Calculations on MoTa4NbC6 (P3m1) with PET-MAD-S 1.6 (machine-learned potential) yield an elastic tensor component C44 of 199.7 GPa, a Poisson's ratio (Hill) of 0.279, a v_L (polycrystal) of 5.967 km/s, a transverse wave speed c_T in a polycrystalline solid of 3.302 km/s and a θ_D from elastic constants of 492.2 K. With r²SCAN, we obtain for Mg2RuGa3 (R-3m, #166) (-2% isotropic strain within the (0001) plane) a near-Fermi-level density of states (DOS, window half-width ≈ 0.2 eV) of 0.348 states/eV per atom, an elastic strain energy of 8.079 meV atom⁻¹ and an average in-plane stress (σ_xx + σ_yy)/2 (tensile > 0) of -4.130 GPa. With HSE06+BSE, we obtain for H (I4/mmm) (at 3 GPa) a binding energy E_b of the lowest-energy direct exciton of 2.217 eV, an E_opt (first bright exciton) of 7.995 eV and a refractive index n at 589 nm with electron-hole interaction of 1.558. As measured, H2 (P63/mmc) at ambient pressure has a refractive index of 1.13 (at 514 nm, 4.4 K). Calculations on F (I4/m, #87) with LDA yield a calculated smallest direct gap of 2.904 eV. Calculations on Ta3Ru (P4/mmm, #123) with r²SCAN yield an a of 3.201 Å, a unit-cell edge length c of 6.560 Å, a mass per unit volume of 15.91 g/cc, an average nearest-neighbor distance of 2.781 Å and a shortest Ru nearest-neighbor distance of 2.766 Å. With HSE06, we obtain for NiTe (Cmcm, #63) (fixed PtTe cell) a calculated band gap E_g of 0.00 eV. With PBEsol, we obtain for Zn2SeS (P-4m2, #115) (SL with (m, n) = (2, 2)) (remark: doubtful) a κ_l,avg (300 K) of 16.03 W m⁻¹ K⁻¹. Calculations on Mg3CaO4 (Pmmm, #47) with SevenNet-0 (machine-learned potential) yield a formation enthalpy of -2.71 eV per atom. With EAM (force field), we obtain for Ag3Cu (I4/mmm, #139) a V/N of 16.0 Å³/atom. Calculations on HgSn2ZnS4 (C2/m, #12) with SOGGA yield a V/N of 20.9 Å³/atom. With HSE06, we obtain for KSeO2F (P2_1/m, #11) a V/N of 19.4 Å³/atom. Calculations on Ta3Se (Pm-3n) with PBEsol yield a lowest optical phonon frequency at Γ (imaginary shown as negative) of 85.21 cm⁻¹.